DFT results

According to r²SCAN, a chemically disordered alloy of Ti₀.₂₅Sn₀.₇₅S₂ in Fd-3m has a volume per atom of 23 Å³ per atom.
According to r²SCAN, Sr₂MnO₃Cl in P4/nmm has a volume per atom of 16 Å³ per atom. Measurements on it find a volume of 15.60 Å³/atom (diffraction).